When WZ GaAs is calculated with SevenNet-l3i5 (machine-learned potential), the volume is 23.8 Å^3/atom. Measurements on GaAs (F-43m) find a volume of 22.59 Å³/atom (diffraction). We ran DFT (LDA) on Cs_K in potassium chloride (KCl) (space group Pm-3m) (1 out of 16) and found that its a-axis lattice constant is 3.653 Å, its ⟨d⟩ from the doped site to its 8 NNs is 3.259 Å and its per-atom volume change ΔV/V0 is 2.295 %. When neutral V_H in H2CdO2 (space group P-3m1) (30-atom cell, chemical potentials of the pure elements) is calculated with MACE-MPA-0+D3(BJ) (machine-learned potential), the formation energy is 2.29 eV. When the (100) surface plane of titanium vanadium oxide (TiVO4) (space group Cmmm) (slab thickness = 6.4 Å) is calculated with DFT-r2SCAN (remark: doubtful: it includes the strain energy of another functional's geometry), the surface formation energy is 0.30 J/m2. When the (110) surface plane of lead tin telluride (PbSn4Te5) (space group I4/mmm) (slab thickness = 9.7 Å) is calculated with DFT-HSE06, the calculated band-gap energy is 0.78 eV. We ran PET-OMat-S (machine-learned potential) on FeRu3 intermetallic (space group P6_3/mmc) and found that its volume is 12.9 Å^3/atom. We ran DFT-PBE on a 2D sheet of Ta3Te2S4 (remark: doubtful: it includes the strain energy of another functional's geometry) and found that its mixing enthalpy ΔH_mix with respect to TaS2 and TaTe2 in the same 2D structure is 7.057 meV atom⁻¹. We ran HSE06@PBE on the (110) surface plane of chalcopyrite AgGaSe2 (slab thickness = 6.4 Å) and found that its calculated lowest direct bandgap is 2.466 eV. As measured, bulk AgGaSe2 (chalcopyrite, I-42d) has a band gap of 1.74 eV (direct). We ran DFT-PBE on Ta_Nb in WC-type NbN (1 out of 18) and found that its a-axis lattice constant is 2.960 Å, its cell length c is 2.885 Å, its ⟨d⟩ from the doped site to its 6 NNs is 2.224 Å and its per-atom volume change ΔV/V0 is -0.011 %. When the (110) surface plane of xenotime-type LuPO4 (slab thickness = 9.6 Å) is calculated with DFT-PBEsol, the surface formation energy is 1.00 J/m2. When MoPt2-type VNi2 is calculated with DFT-PBEsol, the density of states N(E) averaged over approximately EF ± 0.2 eV is 0.888 states/eV per atom and the avg. Fermi velocity vF is 3.358 10⁵ m/s. When Bi_Se (site 1 of 2) in 4Hb-TaSe2 (1 out of 24) is calculated with PET-MAD-S 1.6 (machine-learned potential) (remark: doubtful: it includes the strain energy of another functional's geometry), the substitution energy E_sub is 2.08 eV. When Ag3Cl2F (space group I4/mmm) is calculated with DFT-PBEsol, the me* is 0.31 mₑ. We ran HSE06@PBE on neutral In_Ga in ordered In0.25Ga0.25Al0.5N (space group Pm) (32-site supercell) and found that its calculated widest band gap in the vicinity of the Fermi level is 2.790 eV and its calculated energy gap between occupied and unoccupied states is 2.790 eV. When MoReS3Te (space group P3m1) is calculated with PBE+D3(BJ), the density of states N(E) averaged over approximately EF ± 0.4 eV is 0.312 states/eV per atom. When neutral B_i in tetrataenite (NiFe) (32-site supercell) is calculated with DFT-r2SCAN, the density of states N(E) averaged over approximately EF ± 0.4 eV is 0.550 states/eV per atom, the spin polarisation in the vicinity of the Fermi level is -49.91 %, the M_tot per cell is 54.12 μ_B and the largest atomic spin magnetic moment is 2.910 μ_B. When the (11-20) surface of MgZn2Te3 (space group P3m1) (6.5 Å film) is calculated with DFT-PBEsol, the CBM depth below vacuum is 3.68 eV. We ran DFT-PBEsol on the (001) surface plane of tantalum niobium molybdenum carbide (Ta2Nb2Mo2C3) (space group C2/m) (slab thickness = 20.9 Å) and found that its electron work function is 4.52 eV. We ran DFT-PBE on ordered Ta0.5Nb0.5As0.5P0.5 (space group Imm2) and found that its density of states N(E) averaged over approximately EF ± 0.2 eV is 0.170 states/eV per atom and its avg. Fermi velocity vF is 3.361 10⁵ m/s. When ordered AlP0.5As0.5 (space group R3m) is calculated with HSEsol, the calculated lowest direct bandgap is 2.936 eV. We ran DFT-PBEsol on the (110) surface of NiSi2 (space group Fm-3m) (7.6 Å film) and found that its surface formation energy is 1.33 J/m2. We ran DFT-PBEsol on ordered Mg0.5Zn0.5O (space group Cm) and found that its a-axis lattice constant is 11.77 Å, its unit-cell edge length b is 3.269 Å and its cell length c is 7.621 Å. We ran DFT-r2SCAN on Ta_W in tungsten oxide (WO3) (space group P-42_1m) (x_Ta = 25%) (remark: doubtful: the moment doesn't fit the electron count, so bands are partly filled on this k-mesh) and found that its calculated widest band gap in the vicinity of the Fermi level is 1.772 eV and its calculated energy gap between occupied and unoccupied states is 0.000 eV. Experiment gives undoped WO3 (monoclinic, P21/c) a band gap of 2.8 eV. We ran HSE06@PBE on the (010) surface of Al2GeSiO7 (space group Cm) (11.8 Å film) and found that its CBM depth below vacuum is 3.73 eV.